DFT results

AlB7N6As2 in Pm, No. 6 by optB88-vdW -> E_f -0.67 eV atom⁻¹
CrCo2Ge in Fm-3m, No. 225, under an applied pressure of 8 GPa by DFT-r2SCAN -> DOS within ~0.2 eV of EF 0.456 states/eV per atom, Fermi-surface average of vF 2.747 10⁵ m/s, DOS spin polarization near EF 98.16 %, maximum site-projected spin moment 2.246 μ_B
Hf2ZrV in Imm2, No. 44, biaxial ε∥ = -1%, (001) plane by DFT-PBEsol -> computed Eg 0.00 eV
InGaS3 in C2/m, +1% biaxial strain in the (001) plane by GLLB-SC -> computed Eg 1.85 eV [measured: unstrained InGaS3 (P61): band gap = 2.73 eV (imaging spectroscopic ellipsometry)]
Nb2RuPt in P4/mmm by r2SCAN+rVV10 (remark: doubtful) -> DOS within ~0.2 eV of EF 0.755 states/eV per atom
L12 NiAu3 in Pm-3m by SevenNet-l3i5 (machine-learned potential) -> B0 173 GPa
MgZnSe2 in P-4m2 by GW (G0W0@PBE) -> computed Eg (direct) 3.068 eV
CdInAlO4 in R3m, No. 160 by DFT-PBE -> hole effective mass mh* harmonically averaged over directions 2.577 m_0
KBe2BO3F2 in R32, No. 155, under an applied pressure of 5 GPa by DFT-r2SCAN -> effective mass of electrons 0.57 m_0
CuSe in F-43m, No. 216 by DFT-PBEsol -> DOS within ~0.2 eV of EF 0.779 states/eV per atom, Fermi-surface average of vF 5.460 10⁵ m/s
ordered Mg0.25Hg0.25Zn0.5S in P3m1, No. 156, ordered P3m1 structure with 20% unlike-atom pairs by HSE06@PBE -> computed Eg 1.96 eV
B2 NiAl in Pm-3m by DFT-r2SCAN -> average volume per atom 11.7 Å^3/atom [measured: volume = 11.96 Å³/atom (diffraction)]
Ge5Si9 in R3m, No. 160, biaxial ε∥ = -1%, (10-10) plane by DFT-PBEsol (remark: doubtful: the gap is so narrow that the bands may be crossed or inverted) -> computed Eg (direct) 0.769 eV
AuCuSn2 in Pnnm, No. 58, uniaxially strained by -1% along [001] by CHGNet 0.3.0 (machine-learned potential) -> average volume per atom 21.6 Å^3/atom
Ga2SeS, sheet, -1% biaxial strain in its plane by RPBE -> effective mass of electrons 0.20 m_0
Nb2CoAlS2 in Pm, No. 6 by SCAN -> computed Eg 0.00 eV
ordered Sn0.25Ge0.25Si0.5O2 in Pm, No. 6 by DFT-PBEsol -> computed Eg 1.96 eV
Ti5Co11 in P4mm, No. 99, biaxial ε∥ = -0.8%, (100) plane by MEAM (force field) -> strain energy per atom 0.979 meV/atom, average in-plane normal stress (+ tensile, − compressive) -1.668 GPa
Bi2RuAlO6 in C2/m by WC (remark: doubtful) -> maximum site-projected spin moment 0.431 μ_B
2H-Si0.5Ge0.5, uniaxial ε_[0001] = -3.6%, ε⊥ = 0 by DFT-PBE (remark: without LO-TO splitting) -> ω_max(Γ) 418 1/cm [measured: Si0.5Ge0.5 (diamond-type random alloy, Fd-3m): highest zone-centre phonon = 490 cm⁻¹ (film, 300 K, Raman scattering)]
ordered W0.75Mo0.25SSe in P3m1, No. 156 by GLLB-SC (remark: doubtful) -> effective mass of electrons 0.59 m_0
Sc2Os2O7 in Fd-3m, No. 227 by SCAN (remark: doubtful: it includes the strain energy of another functional's geometry) -> E_f -2.23 eV atom⁻¹
Ru3Si in Fm-3m, No. 225, in the Fe3Si lattice by DFT-PBEsol -> DOS within ~0.2 eV of EF 1.284 states/eV per atom, Fermi-surface average of vF 2.642 10⁵ m/s
ordered PbS0.25Se0.5Te0.25 in Pm, No. 6 by rev-vdW-DF2 -> hole effective mass mh* harmonically averaged over directions 0.234 m_0